Calculated properties

Crystal, Symmetry, Case, experiment, Functional, Remark, Result
Sr2CaMoO6, Fm-3m, -, "Sr2CaMoO6 (P21/c): optical gap = 2.7 eV (at room temperature, from the onset of optical absorption)", SCAN, -, calculated band-gap energy 2.47 eV
Sn3PbO4, -, "sheet, +0.8% uniaxial strain in its plane, at right angles to a shortest lattice vector", -, DFT (PBEsol), -, lowest optical-branch frequency at the BZ center (negative for an imaginary mode) 52.53 1/cm
LiNO3, R-3c, uniaxial strain ε = +1.5% along [11-20], -, DFT (PBEsol), -, static dielectric constant ε0 7.2
Al4PAs2Sb, Pmm2, +2% biaxial strain in the (001) plane, -, DFT (PBEsol), doubtful, harmonic average of the effective mass of holes over crystal directions 0.382 m0
WMoGeSi3, P4mm, (001) plane strained biaxially by -2%, -, DFT (r2SCAN), -, atomic volume 13.4 Å3/atom
BiMn2SbO6, R3, (0001) plane strained biaxially by +1.5%, -, DFT (PBEsol), -, net magnetization 0.80 Bohr magnetons per atom
Cu3Au-type MnPt3, -, -, -, DFT (PBE), doubtful, average DOS within approximately ±0.2 eV of the Fermi level 0.848 states/eV per atom; average Fermi velocity 3.746 10⁵ m/s
TaRuO4, P21/c, -, -, DFT (PBE), -, net magnetization 0.16 Bohr magnetons per atom
monoclinic ZrO2, P2_1/c, (001) plane strained biaxially by +2%, "unstrained ZrO2 (monoclinic, P21/c): smallest direct gap = 5.3 eV (electron energy loss spectroscopy)", HSE06@PBE, -, "calculated direct gap Eg,dir 5.561 eV"
BaMgSn2O6, P4/mmm, -, -, DFT (r2SCAN), -, heat of formation -2.09 eV per atom
4H-BaRuO3, P63/mmc, -, -, DFT (LDA), doubtful: it includes the strain energy of another functional's geometry, heat of formation -2.17 eV per atom
La4ZrSi2O12, R-3, (0001) plane strained biaxially by -1.6%, -, DFT (PBEsol), -, E(ε) − E(0) 6.884 meV/atom; mean in-plane stress σ∥ (positive = tensile) -5.742 GPa
TaNbRu2, P4/mmm, (100) plane strained biaxially by -3%, -, DFT (PBE), doubtful, average Fermi velocity 3.428 10⁵ m/s
Pb2BiNbO6, Amm2, uniaxial strain ε = -2% along [001], -, CHGNet 0.3.0 (machine-learned potential), -, atomic volume 18.2 Å3/atom
D019 Ti3Ga, -, -, -, DFT (PBE), -, heat of formation -0.33 eV per atom
MnHfO2Br2, Pmm2, -, -, rev-vdW-DF2, doubtful, average electron effective mass 3.64 m0